Calculated properties

wurtzite ZnO (P63mc), Si on O's site
functional: the study of a defect (r²SCAN, along one configuration coordinate)
full width at half height of the defect luminescence band at 300 K: 0.52 eV
Huang-Rhys factor of the defect: 15.6

FeIr8 (I4/mmm), (301) surface
functional: RPBE
RPBE-calculated hydrogen adsorption energy ΔE_H*: -0.415 eV

In2Ga4O9 (P-1, #2)
functional: r²SCAN+rVV10
calculated minimum direct band gap: 2.53 eV

(100) SrPd2Tl2 surface (Pnma, #62)
functional: DFT-r2SCAN
work function Φ: 3.12 eV

ordered K0.75Na0.25H (Pm-3m, #221)
functional: DFT-HSE06
calculated bandgap: 3.25 eV

LaNi5Si3 (Cmcm, #63), hydrogen interstitial
functional: DFT-r2SCAN
single-atom hydrogen binding energy in the host: -0.05 eV
relaxation volume of one H interstitial: 2.4 Å3
ΔM_tot of the cell on adding one H atom: 0.00 μB

ZnInAlS4 (I-4, #82)
functional: r²SCAN+rVV10
ρ_calc: 3.57 g/cm3
energy above the convex hull of competing phases: 22 meV atom⁻¹
atomisation energy per atom: 3.92 eV atom⁻¹

BaCaTi2O6 (Amm2)
functional: DFT-HSE06
volume per atom: 12.8 Å³/atom

cubic zirconium oxide (Fm-3m, #225), no spin
functional: DFT-r2SCAN
volume per atom: 11.0 Å³/atom
experiment: ZrO2 (Fm-3m): volume = 10.99 Å³/atom (diffraction)

Na2PtH2F8 (C2/m, #12)
functional: DFT-HSE06
calculated bandgap: 4.77 eV

alpha-BaZr(PO4)2
functional: r²SCAN+rVV10
net magnetic moment μ: 0.00 μ_B/atom

Ba3Al2Si2 (Immm, #71)
functional: DFT-r2SCAN
B0: 37 GPa

Rb3ScV2O8 (P-3m1, #164)
functional: r²SCAN+rVV10
formation energy per atom: -2.82 eV atom⁻¹

Rb2LiYI6 (Fm-3m, #225)
functional: DFT-r2SCAN
G: 8 GPa
E: 20 GPa

ZrW2 (Fd-3m), (311) surface
functional: DFT-r2SCAN
work function Φ: 3.93 eV

(12-32) MoCr7 surface (R-3m, #166)
functional: DFT-r2SCAN
γ_surf: 2.89 J/m2